Q: What does PET-OMat-S+D3(BJ) (machine-learned potential) give for CdZn3S2Se2 (P3m1)?
A: The polycrystalline shear modulus in the Voigt-Reuss-Hill approximation is 25.02 GPa, the Hill-averaged Young's modulus is 66.45 GPa, the stiffness matrix element C11 is 98.01 GPa, the stiffness matrix element C12 is 49.99 GPa, the stiffness matrix element C13 is 40.52 GPa and the stiffness matrix element C33 is 121.5 GPa.

Task: estimate the MACE-MPA-0 (machine-learned potential) result for TiSiC2 (R3m).
Answer: polycrystalline shear modulus in the Voigt-Reuss-Hill approximation 59.41 GPa, Hill-averaged Young's modulus 158.4 GPa, stiffness matrix element C11 285.9 GPa, stiffness matrix element C12 155.3 GPa, stiffness matrix element C13 85.40 GPa and stiffness matrix element C33 230.1 GPa

Task: estimate the LDA result for rock-salt lead(II) telluride.
Answer: polycrystalline shear modulus in the Voigt-Reuss-Hill approximation 31.16 GPa, Hill-averaged Young's modulus 77.12 GPa, stiffness matrix element C11 138.6 GPa, stiffness matrix element C12 4.19 GPa, stiffness matrix element C44 17.54 GPa and ν_H 0.238
Experiment gives it a shear modulus of 21.1 GPa (300 K, from measured sound speeds, ultrasonic pulse-echo), a Young's modulus of 58 GPa, a C11 of 108 GPa (303.2 K, measured by Houston et al.), a C12 of 7.64 GPa (single crystal, 303.2 K), a C44 of 13.43 GPa (single crystal, 303.2 K) and a Poisson's ratio of 0.28 (rock salt, ultrasonic sound velocity).

Q: What does MACE-MPA-0 (machine-learned potential) give for Bi2Sb2SeSTe4 (Cm)?
A: The polycrystalline shear modulus in the Voigt-Reuss-Hill approximation is 10.08 GPa, the Hill-averaged Young's modulus is 24.62 GPa, the Γ-point frequency of the computational cell's topmost phonon branch is 188.2 cm^-1, the mixing enthalpy with respect to Cm BiSbSeTe2 and Cm BiSbSTe2 is 2.311 meV per atom, the ν_H is 0.222 and the longitudinal sound velocity v_l (polycrystalline) is 2.106 km s⁻¹.

Q: What does EAM (force field) give for Co2PtAl (Pmmm)?
A: The polycrystalline shear modulus in the Voigt-Reuss-Hill approximation is 53.35 GPa, the Hill-averaged Young's modulus is 144.8 GPa, the ν_H is 0.357, the longitudinal sound velocity v_l (polycrystalline) is 4.734 km s⁻¹, the speed of sound (shear waves, polycrystal) is 2.231 km s⁻¹ and the Debye temperature from elastic wave velocities is 316.6 K.

Task: estimate the MACE-MPA-0 (machine-learned potential) result for Ta8C5 (R-3m).
Answer: polycrystalline shear modulus in the Voigt-Reuss-Hill approximation 105.0 GPa, Hill-averaged Young's modulus 279.4 GPa, stiffness matrix element C11 472.0 GPa, stiffness matrix element C12 188.5 GPa, stiffness matrix element C13 185.0 GPa and stiffness matrix element C33 417.5 GPa

Task: estimate the PBEsol result for Y4Sb2S3 (P-6m2) (remark: doubtful: differences from other cells or methods may come from unequal k-meshes, smearings or other settings).
Answer: polycrystalline shear modulus in the Voigt-Reuss-Hill approximation 29.38 GPa, Hill-averaged Young's modulus 76.62 GPa, stiffness matrix element C11 100.1 GPa, stiffness matrix element C12 52.13 GPa, stiffness matrix element C13 45.74 GPa and stiffness matrix element C33 98.75 GPa

Task: estimate the SevenNet-0 (machine-learned potential) result for HfSiC2 (P3m1).
Answer: polycrystalline shear modulus in the Voigt-Reuss-Hill approximation 69.45 GPa, Hill-averaged Young's modulus 186.3 GPa, stiffness matrix element C11 315.7 GPa, stiffness matrix element C12 145.9 GPa, stiffness matrix element C13 141.9 GPa and stiffness matrix element C33 277.4 GPa

Task: estimate the RPBE result for Cd4TeS3 (P-43m).
Answer: polycrystalline shear modulus in the Voigt-Reuss-Hill approximation 13.31 GPa, Hill-averaged Young's modulus 36.12 GPa, mixing enthalpy with respect to F-43m CdTe and F-43m CdS 31.97 meV per atom, ν_H 0.357, longitudinal sound velocity v_l (polycrystalline) 3.563 km s⁻¹ and speed of sound (shear waves, polycrystal) 1.682 km s⁻¹

Q: What does MACE-MPA-0 (machine-learned potential) give for Na2H6SeSO10 (P1)?
A: The polycrystalline shear modulus in the Voigt-Reuss-Hill approximation is 10.90 GPa, the Hill-averaged Young's modulus is 28.13 GPa, the Γ-point frequency of the computational cell's topmost phonon branch is 3500 cm^-1, the mixing enthalpy with respect to Cc NaH3SO5 and Cc NaH3SeO5 is 1.674 meV per atom, the ν_H is 0.290 and the longitudinal sound velocity v_l (polycrystalline) is 4.060 km s⁻¹.

Task: estimate the PET-OMAD-S (machine-learned potential) result for Pd6ZnHg (P-6m2).
Answer: polycrystalline shear modulus in the Voigt-Reuss-Hill approximation 38.81 GPa, Hill-averaged Young's modulus 108.4 GPa, Γ-point frequency of the computational cell's topmost phonon branch 216.7 cm^-1, mixing enthalpy with respect to P63/mmc Pd3Zn and P63/mmc Pd3Hg 17.14 meV per atom, ν_H 0.396 and longitudinal sound velocity v_l (polycrystalline) 4.243 km s⁻¹

Task: estimate the SevenNet-0 (machine-learned potential) result for NaLiH4O2Cl2 (Cmcm).
Answer: polycrystalline shear modulus in the Voigt-Reuss-Hill approximation 10.31 GPa, Hill-averaged Young's modulus 26.36 GPa, Γ-point frequency of the computational cell's topmost phonon branch 3389 cm^-1, ν_H 0.278, longitudinal sound velocity v_l (polycrystalline) 4.391 km s⁻¹ and speed of sound (shear waves, polycrystal) 2.433 km s⁻¹

Task: estimate the PBE result for Ca3CTe (Pm-3m) (remark: doubtful).
Answer: polycrystalline shear modulus in the Voigt-Reuss-Hill approximation 38.01 GPa, Hill-averaged Young's modulus 86.58 GPa, stiffness matrix element C11 97.39 GPa, stiffness matrix element C12 11.24 GPa, stiffness matrix element C44 34.96 GPa and ν_H 0.139

Q: What does MACE-MPA-0 (machine-learned potential) give for PtPdNi2Si3Ge (Pm)?
A: The polycrystalline shear modulus in the Voigt-Reuss-Hill approximation is 67.06 GPa, the Hill-averaged Young's modulus is 176.1 GPa, the Γ-point frequency of the computational cell's topmost phonon branch is 373.2 cm^-1 and the mixing enthalpy with respect to Pm PtPdNi2Ge4 and Pm PtPdNi2Si4 is -2.518 meV per atom.

Task: estimate the PET-OMAD-S (machine-learned potential) result for In5Sb3 (I4/mmm).
Answer: polycrystalline shear modulus in the Voigt-Reuss-Hill approximation 9.51 GPa, Hill-averaged Young's modulus 26.73 GPa, stiffness matrix element C11 52.40 GPa, stiffness matrix element C12 42.78 GPa, stiffness matrix element C13 39.19 GPa and stiffness matrix element C33 85.41 GPa

Q: What does PET-MAD-S 1.6 (machine-learned potential) give for Cu3InGa2S3Se3 (P31m)?
A: The polycrystalline shear modulus in the Voigt-Reuss-Hill approximation is 22.86 GPa, the Hill-averaged Young's modulus is 61.54 GPa, the Γ-point frequency of the computational cell's topmost phonon branch is 303.5 cm^-1, the mixing enthalpy with respect to P3m1 CuInSSe and P3m1 CuGaSSe is -7.166 meV per atom, the ν_H is 0.346 and the longitudinal sound velocity v_l (polycrystalline) is 4.386 km s⁻¹.